First-principles data

Task: estimate the r2SCAN result for the (100) surface of Zr3TiTa8N16 (Amm2).
Answer: vacuum work function 4.27 eV

Q: What does r²SCAN+rVV10 give for the (001) surface of Ta2ReS6 (Cm)?
A: The γ_surf is 0.20 J/m2.

Q: What does HSE06 give for Al10Ge2O19 (P1, no. 1)?
A: The calculated smallest direct band-gap energy E_g,dir is 4.34 eV.

Task: estimate the r2SCAN result for La3Tl(111) surface (Pm-3m, no. 221).
Answer: vacuum work function 3.12 eV

Q: What does r²SCAN+U+rVV10 give for the (110) surface of inverse spinel NiFe2O4 (Imma)?
A: The electron affinity χ from a semilocal functional is 4.05 eV and the depth of the valence band maximum below the vacuum level in semilocal DFT is 5.74 eV.

Task: estimate the r2SCAN result for the (11-20) surface of SnTe (R3m).
Answer: γ_surf 0.27 J/m2

Task: estimate the r2SCAN result for Nd2CuSn6(131) surface (Cmmm, no. 65).
Answer: vacuum work function 3.92 eV

Task: estimate the r2SCAN result for ScWB3 (Cmcm).
Answer: theoretical density 8.74 g cm⁻³, E_hull (compound itself excluded from the hull) 39 meV per atom, atomization energy per atom 6.84 eV/atom and Fermi-level density of states 0.16 per eV per atom

Task: estimate the r2SCAN result for La3CuN3 (P4/mmm, no. 123).
Answer: calculated E_g 0.00 eV

Task: estimate the r2SCAN result for Ba24Cr7TeO48 (Cm, no. 8).
Answer: total magnetic moment per atom 0.00 μB/atom

Task: estimate the r²SCAN+rVV10 result for the (11-2) surface of CsDyW2O8 (C2/c) (remark: about 0.8 eV less on a face of like energy; 4f levels left out).
Answer: electron affinity χ from a semilocal functional 2.97 eV and depth of the valence band maximum below the vacuum level in semilocal DFT 6.84 eV

Task: estimate the HSE06 (on a learned potential's structures, which DFT didn't relax again where its forces were small, with any size correction from that potential's own relaxations, and in HSE06's lattice) result for MnSn(PO4)2 (P21/m, no. 11).
Answer: HSE06 migration barrier of interstitial Cu along the lowest-energy path 0.145 eV

Task: estimate the a Pourbaix diagram (r²SCAN, with tabulated energies of ions and oxides) result for Mg2ZrIr3 (Cmmm, no. 65) (pH: 7).
Answer: Gibbs free energy relative to the stable Pourbaix phases at −1 V and pH 7 1.07 eV/atom, fraction of non-O, non-H atoms dissolved or released as gas at pH 7 and −1 V 0.00 % and Pilling–Bedworth ratio for the O-containing solids formed at pH 7 and −1 V 0.00

Task: estimate the r2SCAN result for a neutral missing Ta atom in ScTaGe (I4/mmm, no. 139) (at the Ta-rich extreme).
Answer: formation energy 1.93 eV

Q: What does r2SCAN give for Na3U4O12(100) surface (Im-3, no. 204)?
A: The γ_surf is 0.87 J/m2.

Task: estimate the r²SCAN+rVV10 result for a neutral missing Bi atom in AuBi2 (I4/mmm, no. 139).
Answer: change in net magnetic moment per vacancy 0.00 μB

Q: What does HSE06+D3 give for CdZn3Te4 (I-42m, no. 121)?
A: The average volume per atom is 28.9 Å³ per atom.

Task: estimate the the study of adsorption in HSE06 (starting from r²SCAN+rVV10's structures) result for Zn3BeTe4(102) surface (I-42m, no. 121).
Answer: HSE06-calculated oxygen adsorption energy ΔE_O 0.91 eV, HSE06-calculated sulfur adsorption energy ΔE_S 0.50 eV and E_ads(O) − E_ads(S) (HSE06) 0.41 eV

Q: What does RPBE give for the (010) surface of NiGeSb (Pbca)?
A: The RPBE ΔE_ads(*H) is 0.30 eV, the ΔE_OH* (RPBE) is 0.08 eV and the ΔE_H* − ΔE_OH* from RPBE is 0.22 eV.

Q: What does r²SCAN+U give for LiCo2P5O15 (Pc, no. 7)?
A: The average volume per atom is 11.9 Å³ per atom.

Task: estimate the AFQMC on the volume (with the RPA's size correction) result for ZnInAsSe (R3m, no. 160).
Answer: AFQMC equilibrium volume 25.58 Å³ per atom, relative change in cell volume on going from DFT to auxiliary-field QMC 0.3 % and AFQMC bulk modulus 64 GPa

Q: What does r2SCAN give for Ca3SnSe4 (P4/mmm, no. 123)?
A: The average volume per atom is 26.5 Å³ per atom.

Q: What does r2SCAN give for MnNi4Al3 (Im-3m, no. 229)?
A: The average volume per atom is 11.9 Å³ per atom.

Q: What does r2SCAN give for MnRh4Ge2(01-15) surface (R-3m, no. 166)?
A: The vacuum work function is 4.62 eV.